First-principles data

Crystal; Symmetry; System; Functional; Remark; Calculated energy gap [eV]; lab value
HfSn2F8; C2/m; +1.5% biaxial strain parallel to (001); hybrid DFT (HSE06); -; 5.15; -
La3MnAlS7; P63; spins ferromagnetic; GW (G0W0 from r2SCAN); -; 3.01; -
SnPb3Te4; Cmmm; -; DFT (r2SCAN); -; 0.64; -
Sn2Ga3PdCd3; P-62m; -; DFT (r2SCAN); -; 0.00; -
Zn2Ba; Imma; -; hybrid DFT (HSE06); -; 0.00; -
sulvanite-type copper vanadium selenide; -; input structure in space group P-43m; HSE12s; -; 1.82; -
ordered PtS1.5Te0.5; P-1; -; HSE06+D3(BJ); -; 0.47; -
tantalum pentoxide; C2/m; uniaxially strained by +2.4% along [001]; hybrid DFT (HSE06); -; 4.75; Ta2O5 (phase not stated): band gap 4.0 eV (n-type)
Al5InAs5Sb; Cm; -; hybrid DFT (HSE06); -; 1.68; -
C4H4AlI3N2; P-1; -; rVV10; -; 1.92; -
Ga4N2PAs; P3m1; P3m1 configuration, 40% heteroatomic pairs; optB88-vdW; -; 0.00; -
AlRhU; P-62m; uniaxially strained by +2.25% along [0001], zero transverse strain; hybrid DFT (HSE06); -; 0.00; unstrained AlRhU (P-62m): band gap 0 eV (a metal, no gap)
Al4Ru2PtCo; P4mm; -; DFT (r2SCAN); -; 0.00; -
B6PBi3Sb2; P3m1; +2.4% uniaxial strain along [1-100], other dimensions held; HSEsol; -; 0.22; -
BiSb5Te9; P3m1; fixed InSb5Te9 cell; HSE06+D3(BJ); -; 0.41; -
GaHgSbS; R3m; -; hybrid DFT (HSE06); -; 0.27; -
IrNaCs2Cl6; Fm-3m; fixed Cs2AgIrCl6 cell; DFT-LDA; -; 1.30; -
TaW3; Immm; -1.5% biaxial strain in the (100) plane; EV93; -; 0.00; -
Al5Cd; Pmma; on the lattice of Al5Zn; hybrid DFT (HSE06); -; 0.00; -
manganese niobate; P4_2/mnm; fixed CuNb2O6 cell; hybrid DFT (HSE06); -; 2.16; -
ordered InP0.6Sb0.4; Imm2; +3% biaxial strain parallel to (001); DFT (r2SCAN); doubtful: the gap is so narrow that the bands may be crossed or inverted; 0.04; -
BiBa2Sb3S8; Cm; -; rev-vdW-DF2; -; 0.84; -
Fe2Sb3; R-3c; -0.75% biaxial strain parallel to (0001); hybrid DFT (HSE06); -; 0.00; -
AlCu6Ge; P4/mmm; fixed Cu6InGe cell; r2SCAN+rVV10; -; 0.00; -